Simulation summary

[revTPSS] ordered Ga0.8Al0.2Sb in Imm2, (100) slab, 8.7 Å film: electron affinity χ = 3.95 eV
[r2SCAN+D3(BJ)] fluorite-type LuH2 in Fm-3m, (111) slab, 5.8 Å film: work function Φ = 2.66 eV
[GGA-PBE] Pb6S5Se in C2/m: average volume per atom = 27.5 A^3/atom
[GGA-PBE] InAl3PAs3 in Cm: lattice parameter along the a axis = 7.083 Å, unit-cell parameter b = 4.090 Å, unit cell dimension c = 26.86 Å
[r2SCAN+rVV10] ordered In0.5Ga0.5Se in Cm, free-standing 2D crystal, 3 layers: cleaving energy = 0.38 J m⁻²
[revPBE+D3(BJ)] rock-salt NaF in Fm-3m, (001) surface, 13.9 Å film: E_vac − E_VBM = 6.71 eV
[RPBE+D3] In6As5Sb in Cm, (010) slab, 13.1 Å film: electron affinity χ = 4.05 eV
[GGA-PBEsol] ordered W0.5Mo0.5S2, free-standing 2D crystal: calculated maximum gap around the Fermi energy = 1.811 eV, calculated energy gap between occupied and unoccupied states = 1.811 eV
[PET-MAD-S 1.6 (machine-learned potential)] Pb2SnSSe2 in P3m1, (11-20) slab, 8.6 Å film: surface formation energy = 0.22 J m⁻²
[revTPSS] HfSiO4 in P-421m, (100) slab, 6.7 Å film: calculated VBM–CBM gap = 3.73 eV [observed: bulk HfSiO4 (amorphous): band gap 6.0 eV]
[r²SCAN] Ti3CrN4 in P4/mmm, carbon dopant on a nitrogen site (next to 1 Cr and 5 Ti), 1 in 16: substitution energy = 1.58 eV
[RPBE+D3] Ga3Al3As5Sb in P3m1, germanium dopant on a gallium site (site 3 of 3), 11.1% Ge (remark: doubtful): total spin magnetic moment of the cell = 0.350 Bohr magnetons, maximum spin magnetic moment on a single atom = 0.045 Bohr magnetons
[r2SCAN+D3(BJ)-ATM] RbSbF6 in R-3, (11-20) surface, 11.6 Å film: electron affinity χ = 3.86 eV
[GGA-PBE] rock-salt LaAs in Fm-3m, (001) slab, 15.5 Å film: surface formation energy = 0.56 J m⁻²
[r²SCAN] Y3ThN4 in Pm-3m: D_calc = 7.472 g/cm3, mean nearest-neighbour (NN) spacing = 2.489 Å, lattice parameter along the a axis = 4.977 Å, mean separation ⟨d⟩ between thorium and its 6 closest neighbors = 2.489 Å, mean separation ⟨d⟩ between yttrium and its 6 closest neighbors = 2.489 Å
[GGA-PBEsol] ordered In0.6Al0.4P0.2As0.8 in Cm, gallium dopant on an aluminum site (site 2 of 2), 1 in 6: lattice parameter along the a axis = 7.204 Å, unit-cell parameter b = 4.160 Å, unit cell dimension c = 17.16 Å, doped-site bond distance d_avg, averaged over the 4 nearest neighbours = 2.498 Å, relative variation of the volume per atom = -0.010 %
[GGA-PBE] ordered PtGe0.5Si0.5 in Pmn21, (100) slab, 7.3 Å film: electronic density of states near the Fermi level (within about 0.2 eV) = 0.406 states/eV per atom
[HSE] diamond (C): calculated minimum vertical band gap = 6.979 eV [observed: smallest direct gap 7.3 eV (ultraviolet reflectance with Kramers-Kronig analysis)]
[PET-OMAD-S (machine-learned potential)] InGa2Al3As6 in Cm: ΔE_f = -0.34 eV/atom
[DFT-LDA] Na3BSeS2 in C2/c: mixing energy relative to Na3BS3 and Na3BSe3 in the C2/c structure = 3.726 meV atom⁻¹
[MACE-MPA-0 (machine-learned potential)] Mn3Pd2Au in Cmmm, (010) slab, 12.0 Å film: surface formation energy = 1.38 J m⁻²
[GGA-PBEsol] MoP in P63/mmc, (10-10) surface, 8.3 Å film: electronic density of states near the Fermi level (within about 0.2 eV) = 0.640 states/eV per atom
[r²SCAN] PbSiGe2 in Pmn21, (100) slab, 8.4 Å film: electron affinity χ = 4.48 eV
[WC] MgHg2Te3 in I-4m2, (100) slab, 9.2 Å film: calculated minimum vertical band gap = 1.025 eV
[PBE+rVV10L] BeGeAs2 in R3m, (11-20) slab, 3.8 Å film: E_vac − E_VBM = 5.31 eV
[PBE+D3] Mg10ZnCdO12 in P-1 (remark: doubtful: it includes the strain energy of another functional's geometry): ΔE_f = -2.42 eV/atom
[GGA-PBE] Ge2BiSbTe5 in Cm, (010) surface, 9.1 Å film (remark: doubtful: it includes the strain energy of another functional's geometry): surface formation energy = 0.20 J m⁻²
[HSE06@PBE] ordered Na0.5Li0.5YSe2 in C2/m, (010) slab, 6.1 Å film: calculated minimum vertical band gap = 2.295 eV
[GGA-PBEsol] TiCu in P-6m2, (11-20) slab, 8.1 Å film (remark: doubtful: it includes the strain energy of another functional's geometry): surface formation energy = 1.70 J m⁻²
[r²SCAN] greenockite (CdS), (10-10) slab, 18.1 Å film (remark: doubtful: it includes the strain energy of another functional's geometry): surface formation energy = 0.42 J m⁻²
[PBE0@PBE] Hf2N2O in C2/c, (001) slab, 7.2 Å film: E_vac − E_VBM = 8.14 eV
[PBE+D3] SeS2 in C2, neutral interstitial lithium atom, 24-atom cell: total spin magnetic moment of the cell = 0.999 Bohr magnetons, maximum spin magnetic moment on a single atom = 0.267 Bohr magnetons